| crystal | space group | case | method | remark | result | experiment |
|---|---|---|---|---|---|---|
| CuReS2Se2 | P3m1 | - | LDA | - | density of states within about 0.2 eV of the Fermi level 0.832 states/eV per atom | - |
| WPtS₄ | P2/m | - | PBE+D3(BJ) | - | volume 18.3 Å³/atom | - |
| cubic BaSnO3 | Pm-3m | - | PBEsol | - | computed band gap 0.82 eV | band gap = 2.99 eV (cubic perovskite, single crystal, 300 K, optical absorption) |
| In₂GaAlO₆ | R3 | - | SevenNet-0+D3(BJ) (machine-learned potential) | - | volume 10.8 Å³/atom | - |
| alpha-tin(II) selenide | - | +2.25% [010] uniaxial strain | GW (G0W0 from PBE) | - | computed band gap 0.90 eV | unstrained SnSe (orthorhombic GeS type, Pnma): band gap = 0.9 eV |
| W₂MoReS₈ | Pm | - | r²SCAN+rVV10 | - | density of states within about 0.4 eV of the Fermi level 0.285 states/eV per atom | - |
| Ga₃B₃N₄P₂ | P3m1 | P = 4.5 GPa | LDA | - | density of states within about 0.4 eV of the Fermi level 0.263 states/eV per atom | - |
| magnesia (MgO) | Fm3̄m | -1.5% [111] uniaxial strain | rSCAN | - | computed smallest direct gap 5.223 eV | unstrained MgO (magnesia, Fm-3m): band gap = 7.8 eV |
| FeNiCdZn | Pmm2 | - | PBE | - | lattice constant a 2.754 Å; lattice constant b 4.373 Å; lattice constant c 4.779 Å; density 8.434 g/cm³; mean distance to the nearest neighbour 2.627 Å; shortest distance from Ni to its first shell of neighbours 2.560 Å | - |
| α′-FeCo | - | - | PBEsol | - | volume 11.0 Å³/atom | volume = 11.66 Å³/atom (diffraction) |
| SrPbTi₂O₆ | P4mm | - | PBEsol | - | lowest optical phonon at the zone centre (negative if imaginary) -70.25 cm⁻¹; mean electronic relative permittivity 7.003; long-wavelength refractive index (mean over directions) 2.646; birefringence (extraordinary less ordinary index) -0.117 | Pb0.5Sr0.5TiO3 (alloy): refractive index = 2.27 (film, at 532 nm) |
| TiNb₃CN₃ | P4/mmm | - | PET-OMat-S (machine-learned potential) | - | shear modulus (Hill average) 130.1 GPa; Young's modulus (Hill average) 338.1 GPa; elastic constant C11 572.3 GPa; elastic constant C12 136.7 GPa; elastic constant C13 135.3 GPa; elastic constant C33 562.3 GPa | - |
| TaNbN2 | P-6 | - | PBE | - | density of states within about 0.4 eV of the Fermi level 0.126 states/eV per atom | - |
| Ge₃Ga₂Te₆ | R3m | - | LDA | doubtful: it includes the strain energy of another functional's geometry | formation energy -0.13 eV/atom | - |
| Ba₃ZrHf₂O₉ | P4/mmm | +0.5% biaxial strain parallel to (001) | PBE | - | computed band gap 3.25 eV | - |
| Hf₃ZrS₈ | P4̄m2 | same cell size and shape as Hf₃TiS₈ | HSE06 | - | computed band gap 1.49 eV | - |
| elemental silver (Ag) | R3̄m | -1.5% [11̄00] uniaxial strain | r2SCAN | doubtful | energy relative to the unstrained cell 1.190 meV/atom | - |
| Hf₂PbSiO₈ | I4̄m2 | - | PBEsol | doubtful | hole mass (harmonic mean over directions) 1.493 m_e | - |
| hafnium zirconate (HfZrO₄) | C2/m | - | PBE | - | density 6.391 g/cm³; mean distance to the nearest neighbour 2.077 Å; lattice constant a 11.44 Å; lattice constant b 4.025 Å; lattice constant c 8.050 Å; β of the conventional cell 110.6 ° | - |
| In3Ga3S2Se4 | Cm | - | rev-vdW-DF2 | - | electron effective mass 0.11 m_e | - |
| GdFe₄Ga₂ | Pnnm | - | PBE+U | - | lattice constant a 6.666 Å; lattice constant b 7.795 Å; lattice constant c 4.085 Å | - |
| BaVO3 | Pm-3m | - | r2SCAN | - | magnetic moment 0.20 μB/atom | - |
| GeSbSe | Pnna | +0.75% biaxial strain parallel to (001) | PBE+D3(BJ) | - | lattice constant a 5.418 Å; lattice constant b 10.87 Å; lattice constant c 11.79 Å; density 5.232 g/cm³; mean distance to the nearest neighbour 2.494 Å; shortest distance from Se to its first shell of neighbours 2.401 Å | - |
| TaMo₅ | P2/m | - | LDA | - | volume 15.3 Å³/atom | - |
| W₃Ag | R3̄m | - | EAM (force field) | - | elastic constant C44 99.81 GPa; Poisson's ratio (Hill average) 0.312; longitudinal speed of sound in a polycrystal 4.981 km/s; transverse speed of sound in a polycrystal 2.605 km/s; elastic Debye temperature 340.0 K | - |
| Al₄TeSeS₂ | P3m1 | - | rVV10 | - | electron effective mass 0.63 m_e | - |
| elemental gallium-I | - | - | r²SCAN+D3(BJ) | doubtful | mean Fermi velocity 7.762 10⁵ m/s | - |
| NiAs-type nickel monotelluride | - | - | HSE06 | - | computed band gap 0.00 eV | - |
| MgH4ZnO4 | P2/m | +2.4% biaxial strain in the (100) plane, other dimensions held | PBE+D3(BJ) | - | mean distance to the nearest neighbour 1.206 Å; shortest distance from H to its first shell of neighbours 0.973 Å | - |
| 6H-GeC | P63mc | started as P63mc | revTPSS | doubtful: it includes the strain energy of another functional's geometry | energy relative to the P3m1 structure -0.34 meV/atom | - |
| SrPbHf2O6 | P42/mcm | - | MACE-MPA-0 (machine-learned potential) | - | volume 14.1 Å³/atom | - |
| PtZnSeTe | P4/mmm | - | PET-OMAD-S (machine-learned potential) | - | formation energy -0.19 eV/atom | - |